HSE gives RbInW2O8 (P-3m1) a volume per atom of 19.5 Å³ per atom. Experimentally, it has a volume of 18.70 Å³/atom (diffraction). r2SCAN+U gives orthorhombic RbKCoO<sub>3</sub> (Aem2, orthorhombic) a volume per atom of 19.0 Å³ per atom.